{"formula": "VSbO5", "sg": "Cc", "xc": "r²SCAN", "density [g/cm³]": 4.34, "formation energy with respect to competing phases [meV/atom]": 204, "cohesion energy [eV atom⁻¹]": 4.84}
{"formula": "ScTi3 intermetallic", "sg": "P63/mmc", "xc": "r²SCAN", "remark": "the magnetic order is undecided", "largest atomic magnetic moment [μB]": 0.34, "J_s [T]": 0.00, "magnitude of the spin polarisation of the Fermi-level density of states [%]": 2, "energy gain of the FM state over the most stable alternative spin configuration [meV per magnetic atom]": 0.0}
{"formula": "AlSe (aluminum selenide)", "sg": "P63/mmc", "xc": "derived from AMSET without the carriers' screening of phonons (r2SCAN's bands fitted to HSE06's, with spin-orbit coupling), and from the phonons' Boltzmann equation (r2SCAN+rVV10)", "peak n-type ZT at 600 K with the lattice thermal conductivity scaled from 300 K": 0.11}
{"formula": "wurtzite-derived Zn2SbN3", "sg": "Cmc21", "xc": "G0W0 with spin-orbit coupling", "computed energy gap [eV]": 1.5, "measured": "Zn2SbN3 (alloy, P63mc): band gap 1.55 eV (film, 4.25 K, near-band-edge photoluminescence)"}
{"formula": "PrPtAl intermetallic", "sg": "P-62m", "xc": "r²SCAN", "shear modulus G [GPa]": 37, "modulus of elasticity [GPa]": 100}
{"formula": "Sb3Te2", "sg": "R-3m", "xc": "r2SCAN+rVV10", "orientationally averaged coefficient of linear thermal expansion α_L at room temperature from fully quasiharmonic r²SCAN calculations [×10⁻⁶ K⁻¹]": 19.8, "percentage of the positive CTE contribution offset by negative-Grüneisen modes at room temperature (r2SCAN+vdW) [%]": 0.00}
{"formula": "Cu2BeGeTe4", "sg": "I-4", "xc": "r2SCAN+rVV10", "density [g/cm³]": 5.90, "formation energy with respect to competing phases [meV/atom]": 10, "cohesion energy [eV atom⁻¹]": 3.45}
{"formula": "PbLa3O6", "sg": "R-3", "xc": "Boltzmann equation in r2SCAN", "fraction of the phonon thermal conductivity carried by interband tunneling at room temperature (r2SCAN BTE) [%]": 17.75, "κ_L anisotropy (max/min) at room temperature from the r²SCAN phonon BTE": 1.04, "smallest principal value of the lattice thermal conductivity tensor at room temperature calculated with the r²SCAN functional [W/(m K)]": 2.36, "mean relative spectral width of the phonon modes at room temperature from Boltzmann transport theory at the r²SCAN level [%]": 3.73, "r2SCAN BTE lattice thermal conductivity at room temperature, averaged over x, y and z [W/(m K)]": 2.38}